Simulation summary

Calculations on As substituting for Sn in SnC2O4 (C2/c) (1 in 6) with r2SCAN+rVV10 yield a lattice constant a of 10.23 Å, a lattice constant b of 5.406 Å, a lattice constant c of 8.188 Å, a mean distance from the doped site to its 4 nearest neighbours of 1.967 Å and a change in volume per atom of -0.966 %.
With DFT-r2SCAN, we obtain for tetragonal C₂NTi₆(100) surface (P4₂/mnm, #136) (9.9 Å film) a mean distance to the nearest neighbour of 2.065 Å, a distance between the film's outermost nuclei of 8.984 Å and a shortest distance between two atoms of 1.973 Å.
With rev-vdW-DF2, we obtain for a sheet of WReO6 (Amm2) (1 layer) a formation energy of -1.8 eV per atom.
With DFT-r2SCAN, we obtain for monoclinic Co₂Ni₂Ru(001) surface (C2/m, #12) (10.6 Å film) a mean distance to the nearest neighbour of 2.444 Å, a distance between the film's outermost nuclei of 9.554 Å and a shortest distance between two atoms of 2.417 Å.
Calculations on a neutral F vacancy (next to 1 Al) in Ag₂AlCoF₇ weberite (44-atom cell) with DFT-PBEsol (remark: doubtful: the cell isn't fully relaxed) yield a net spin moment of the cell of 13 μB and a largest spin moment on one atom of 2.723 μB.
Calculations on monoclinic S₈Ta₄V (Cm, #8) with AM05 (remark: doubtful: it includes the strain energy of another functional's geometry) yield a formation energy of -1.0 eV per atom.
With DFT-PBEsol, we obtain for cubic Cs₂H₆Si (Fm-3m, #225) a volume of 16 Å³ per atom.
Calculations on a neutral Ti vacancy (site 1 of 4) in trigonal Si₆Ti₉V (P312, #149) (32-atom cell) with DFT-r2SCAN yield a density of states within about 0.4 eV of the Fermi level of 0.624 states/eV per atom, a spin polarisation near the Fermi level of -1.19 %, a net spin moment of the cell of 1.948 μB and a largest spin moment on one atom of 0.491 μB.
With DFT-r2SCAN, we obtain for a Zr substitutional on Ti (next to 6 N) in trigonal C₃N₃Si₂Ti₈ (P-3m1, #164) (12.5% Zr) a lattice constant a of 3.065 Å, a lattice constant c of 22.78 Å, a mean distance from the doped site to its 6 nearest neighbours of 2.255 Å and a change in volume per atom of 3.349 %.
With PET-OMat-S (machine-learned potential), we obtain for orthorhombic PtTi₄Zr (Cmmm, #65) a volume of 18 Å³ per atom.
Calculations on a Sb substitutional on S in rhombohedral Ba₃Cr₂S₆ (R-3c, #167) (1 in 24) with r2SCAN+rVV10 (remark: not the ground state) yield a substitution energy of 3.3 eV.
With DFT-PBEsol, we obtain for monoclinic HfNi₂Ti(100) surface (P2₁/m, #11) (14.2 Å film) a surface energy of 1.9 J/m².
Calculations on trigonal La₂Sr (P-3m1, #164) with vdW-DF-C09 yield an elastic Debye temperature of 139.4 K.
Calculations on orthorhombic Ni₃V₂ (Cmcm, #63) with DFT-HSE06 yield a computed band gap of 0.0 eV.
Calculations on cubic Ba₂BiFeO₆(110) surface (Fm-3m, #225) (5.8 Å film) with DFT-HSE06 (remark: not the ground state) yield a largest spin moment on one atom of 2.479 μB.
With N12, we obtain for hexagonal AlTe₂Y₆ (P-62m, #189) (remark: doubtful: it includes the strain energy of another functional's geometry) a formation energy of -0.7 eV per atom.
Calculations on Ca3LaAl8 (R3m) with MACE-MPA-0 (machine-learned potential) yield a formation energy of -0.4 eV per atom.
Calculations on rhombohedral BaLi₂Mg₂Si₂ (R-3m, #166) with SevenNet-0 (machine-learned potential) yield a volume of 23 Å³ per atom. When BaLi2Mg2Si2 (R-3m) is measured, the volume is 22.52 Å³/atom (293 K, diffraction).
With PBEsol+D3(BJ), we obtain for AlSF (P3m1) a computed band gap of 4.3 eV.
Calculations on tetragonal Pd₃TiZn₂(101) surface (P4/mmm, #123) (11.0 Å film) with DFT-PBEsol yield a density of states within about 0.2 eV of the Fermi level of 0.628 states/eV per atom, a spin polarisation near the Fermi level of 1.99 % and a largest spin moment on one atom of 0.445 μB.
Calculations on orthorhombic AsCoMg(010) surface (Pnma, #62) (3.9 Å film) with DFT-r2SCAN yield a surface energy of 1.1 J/m².
With DFT-HSE06, we obtain for trigonal CdPb₂STe₂(11-20) surface (P-3m1, #164) (13.0 Å film) (remark: doubtful: the cells may differ in a second way, such as a distortion that only some of them made, so their differences needn't come from the stated change) an electron affinity of 3.7 eV.
With HISS, we obtain for orthorhombic CdHgSSe(100) surface (Pmn2₁, #31) (8.5 Å film) an electron affinity of 4.2 eV.
With r2SCAN+D3(BJ), we obtain for monoclinic Nb₂S₁₀Sn₃ (C2/m, #12) a volume of 22 Å³ per atom.